Simulation summary

According to the study of a defect (r²SCAN, against HSE06's band edges), Cuᵢ in α-Y₂Si₂O₇ has a defect formation energy E_f (E_F at midgap, most favorable chemical potentials) of 1.83 eV and a mid-gap formation enthalpy ΔH_f of the Cu interstitial (Δμ_Cu = 0 relative to the element) of 1.83 eV.

At the r²SCAN+U level, In₁₁RhMo₁₂O₄₈ [#65] shows a ΔH_f of -1.9 eV per atom.

At the r²SCAN+rVV10 level, ZnGa2GeN4 [I-42m] shows a ΔH_f of -0.5 eV per atom.

According to r²SCAN, Fe₂Pt [#141] has a magnetization M of 2.1 μB per atom.

According to r²SCAN, Mg₇NiO₈ [#123] has a modulus of elasticity in shear of 131 GPa and an elastic modulus of 313 GPa.

At the r²SCAN level, spodumene (LiAlSi₂O₆) shows a mean atomic volume of 10 Å³/atom. In experiments on it, the volume is 9.76 Å³/atom (298 K, diffraction).

According to r²SCAN, Er₅P₄Se [#166] has an average surface energy of the equilibrium crystal shape of 0.83 J m⁻², a largest {hkl} Wulff area fraction of 99 %, a flatness of the crystal's equilibrium form of 1.002, an elongation ratio of the Wulff shape of 1, a sphericity of the equilibrium crystal shape of 0.81 and a nanoparticle formation energy (size 5 nm) of -1.780 eV per atom.

At the r²SCAN level, the (131) face of YNi₄Si [#65] (spin-restricted) shows a work function φ of 4.1 eV.

According to r²SCAN+U, RbLaMnWO₆ [#4] has a mean atomic volume of 13 Å³/atom.

At the r²SCAN level, the (114) face of HfVGe [#139] shows a work function φ of 4.0 eV.

At the r²SCAN+rVV10 level, Sc₁₀Ga₃Sb₃ [#189] shows a proportion of the equilibrium crystal habit covered by {0001} faces of 8.7 %.

According to r²SCAN+U, CoTi2O5 [Cmcm] has a mean atomic volume of 11 Å³/atom.

According to r²SCAN, Zr₂Ni₃Ge₄ [#64] has a mean formation energy of a set of vacancies of 0.95 eV.

According to PBEsol against the same mixture relaxed again, BaAu₅ [#191] (compare: mixture) has a PBEsol energy relative to the mixture of competing phases of -56 meV atom⁻¹.

At the r²SCAN level, Ce6PuO12 [R-3] shows a largest atomic magnetic moment of 3.68 Bohr magnetons, a saturation magnetisation μ_0M_s of 0.32 T, an unsigned degree of spin polarisation at E_F of 100 % and an energy gain of the FM state over the most stable alternative spin configuration of 6 meV per magnetic atom.

At the r²SCAN level, the (210) face of HfAs₂ [#62] shows an E_ad of F using r²SCAN of -2.005 eV.